Calculated properties

Calculations on Mg2InSbTe2 (P3m1, no. 156) (carriers: holes) with HSE06 with spin-orbit coupling where it matters, averaged at 300 K, over all directions yield a mean hole mass in HSE06 of 0.22 mₑ.
Calculations on LiCd2AlTe4 (Pmn21, no. 31) with r2SCAN+rVV10 yield a net magnetic moment of 0.0 μB per atom.
Calculations on TiNb3O (P4/nmm, no. 129) with PBEsol yield a shear modulus of 46 GPa and a Young's modulus of 128 GPa.
With r2SCAN, we obtain for the (211) facet of rocksalt lanthanum monoxide (Fm-3m, no. 225) a surface energy of 1.1 J/m².
Calculations on pyrite-type magnesium peroxide with HSE06 yield a computed band gap of 6.3 eV. Experiment gives MgO2 (Pa-3) an optical gap of 4.41 eV (nanostructure, UV-Vis absorption).
Calculations on Re8RuOs (Amm2, no. 38) with r2SCAN yield a volume of 14 Å³ per atom.
With r2SCAN+rVV10, we obtain for LiBC (P63/mmc) a shear modulus of 142 GPa and a Young's modulus of 328 GPa.
With HSE06+D3, we obtain for HfI2 (P63/mmc, no. 194) a volume of 28 Å³ per atom.
With r2SCAN, we obtain for Sr2OBr2 (Ibam, no. 72) a density-of-states mass of the electrons of 0.36 mₑ, a density-of-states mass of the holes of 6.99 mₑ, an electrons' least distance to the next band, among the states near their edge of 1.43 eV, an electron mass in the lightest direction of 0.32 mₑ, an electron mass in the heaviest direction of 0.40 mₑ and a distance from the electrons' edge to the other spin's of 0.00 eV.
Calculations on Mg3Si2O5Cl4 (P31m, no. 157) with r2SCAN+U+rVV10 yield a volume of 15 Å³ per atom.
With HSE06, we obtain for LaAlS3 (Pnma, no. 62) a computed band gap of 1.5 eV.
With r2SCAN, we obtain for Os3Al2Ge3 (P-4n2, no. 118) a bulk modulus of 205 GPa.
With r2SCAN+U, we obtain for Sr2NiO3 (Immm) a formation energy of -2.4 eV per atom.
With r2SCAN, we obtain for VGe2 (I4/mmm) a spin polarisation of the current, negative for the minority spin of 0.00 %, a lowest plasma frequency of any direction of 3.97 eV, a highest plasma frequency of any direction of 5.09 eV, a resistivity times mean free path of 12.8 10⁻¹⁶ Ω m², a resistivity times mean free path, along the best axis of 11.6 10⁻¹⁶ Ω m² and a resistivity times mean free path, along the worst axis of 16.2 10⁻¹⁶ Ω m².
Calculations on Pd3SnO8 (P21/c) with r2SCANh yield a net magnetic moment of 0.0 μB per atom.
Calculations on SnGe3S4 (R3, no. 146) with HSEsol yield a computed least direct gap of 1.99 eV, a computed band gap with spin-orbit coupling of 1.81 eV, a density of 4.21 g/cm³ and an energy above competing phases of 81 meV/atom. As measured, Ge0.75Sn0.25S (Pnma) has a smallest direct gap of 1.43 eV (nanostructure, diffuse reflectance) and a band gap of 1.4 eV (nanostructure, diffuse reflectance).
Calculations on Be2TeSe (Pna21, no. 33) with r2SCAN yield a lattice thermal conductivity in its best direction at 300 K by the Boltzmann equation in r2SCAN of 36.91 W/(m K) and a rise in the lattice thermal conductivity in r2SCAN at 300 K with one isotope of each element of 49.7 %.
With HSE06, we obtain for Ba2AlSbTe5 (Pnma, no. 62) a computed band gap of 2.0 eV.
Calculations on Pt3AlO6 (P21/m, no. 11) with r2SCAN yield a bulk modulus of 69 GPa.
Calculations on Y2CS (Fd-3m, no. 227) with HSE06 yield a computed least direct gap of 0.37 eV and a density of 4.88 g/cm³.
With r2SCAN+U, we obtain for Ca2MgMoO6 (P21/c) a shear modulus of 85 GPa and a Young's modulus of 215 GPa.
Calculations on HfTa3C4 (Pm-3m, no. 221) with r2SCAN yield a density of 14.02 g/cm³, an energy above competing phases of 11 meV/atom, a cohesive energy of 8.39 eV/atom and a states at Fermi level of 0.27 per eV per atom.
With r2SCAN+rVV10, we obtain for HfNbONS2 (P21, no. 4) a shear modulus of 67 GPa and a Young's modulus of 177 GPa.
Calculations on PdPtP4 (P21/c, no. 14) with r2SCAN yield a density of 7.50 g/cm³, an energy above competing phases of 31 meV/atom and a cohesive energy of 4.50 eV/atom.
With r2SCAN+rVV10, we obtain for Li2BeSnTe4 (Pc, no. 7) a formation energy of -0.6 eV per atom.
With r2SCAN, we obtain for rubidium bismuth molybdate (RbBiMo2O8) (P21/c, no. 14) a net magnetic moment of 0.0 μB per atom.
With r2SCAN, we obtain for the (20-21) facet of W2ReC3 (P63/mmc, no. 194) a surface energy of 3.5 J/m².
Calculations on cubic germanium selenide with r2SCAN+rVV10 yield a volume of 22 Å³ per atom. Measurements on GeSe (Pnma) find a volume of 22.91 Å³/atom (diffraction).
With r2SCAN, we obtain for LaCu3Sc2O6 (P-62m, no. 189) a density of 5.10 g/cm³ and a cohesive energy of 5.92 eV/atom.
With a photodiode's simulation (drift-diffusion, with HSE06's gap and AMSET on r2SCAN's bands), we obtain for silicon disulfide (SiS2) (I41/a, no. 88) (wavelength: 248, thickness: 2000, diameter: 50, bias: 3, gap: HSE06, bands: semilocal) a photodiode bandwidth of 2.66 GHz, a quantum efficiency at 248 nm of 100 %, a bandwidth-efficiency product of 2.66 GHz and a saturation current density of 111.4 A/cm².
With r2SCAN, we obtain for Al3BS6 (P21, no. 4) a density of 2.51 g/cm³ and a cohesive energy of 4.50 eV/atom.
With r2SCAN+rVV10, we obtain for YCrB4 (Pbam, no. 55) a net magnetic moment of 0.0 μB per atom.